Computed values

## tetragonal Ba₃HfPb₂O₉ (space group P4/mmm)
PBEsol results
cell volume per atom: 15 Å3/atom

## cubic MoCo (space group Pm3̄m)
MACE-MPA-0 (machine-learned potential) results
remark: not the ground state; without LO-TO splitting
highest optical phonon frequency at Γ: 87 cm-1

## Cu3Au-type PdCu₃, +1% biaxial strain in the (111) plane
r2SCAN results
unit-cell edge length a: 3.688 Å
mass density: 9.837 g/cc
average nearest-neighbour interatomic distance: 2.592 Å
shortest Cu–neighbor distance in the first coordination shell: 2.592 Å
maximum first-shell bond length around copper: 2.623 Å
strain along the (111) plane normal: -0.798 %
measured: unstrained PdCu3 (L1_2, Pm-3m): a = 3.65 Å

## trigonal Hf₄Mo₂BN (space group P3̄m1)
PET-OMat-S (machine-learned potential) results
cell volume per atom: 16 Å3/atom

## Sc2InGaO6 (space group R3)
PBE results
remark: doubtful: it includes the strain energy of another functional's geometry
formation energy from the elements: -2.6 eV per atom

## tetragonal Hf₃SnO₈ (space group P4̄m2), at 2 GPa
PBEsol results
cell volume per atom: 11 Å3/atom

## rhombohedral Si₅Ge₃Sn₂ (space group R3m)
MACE-MPA-0 (machine-learned potential) results
lowest zone-centre optic mode frequency (negative when imaginary): 40.15 cm-1

## Au3In5Sn3Sb (space group Amm2)
PBE results
remark: doubtful: it includes the strain energy of another functional's geometry
formation energy from the elements: -0.1 eV per atom

## Li6CdCl8 (space group Fm-3m)
RPBE results
calculated min. direct gap: 4.370 eV

## cubic NiCo₂Se₄ (space group Fd3̄m)
PBE results
density of electronic states g(E) within roughly 0.4 eV on either side of the Fermi level: 0.535 states/eV per atom

## rhombohedral BeAg₄O₆ (space group R3̄m)
SevenNet-l3i5 (machine-learned potential) results
formation energy from the elements: -0.3 eV per atom

## hexagonal LaAg₂ (space group P6/mmm), on the lattice of LaCu2
PET-OMat-S (machine-learned potential) results
remark: without LO-TO splitting
highest optical phonon frequency at Γ: 260 cm-1

## monoclinic IrCoSi₂ (space group P2₁), +2.4% uniaxial strain along [001]
PBE results
maximum first-shell bond length around silicon: 3.004 Å
mean lateral strain ε_lat: -0.831 %

## potassium chloride
WC results
calculated band gap Eg: 5.0 eV
measured: band gap = 8.5 eV

## orthorhombic RuNbO₄ (space group Cmmm), on the lattice of VNbO4
PBE results
density of states at the Fermi level: 0.484 states/eV per atom
spin polarisation near the Fermi level: -28.41 %
largest local spin magnetic moment μ_spin: 0.779 μB

## orthorhombic HfTi₂Si₃ (space group Cmmm)
PET-OMat-S (machine-learned potential) results
formation energy from the elements: -0.5 eV per atom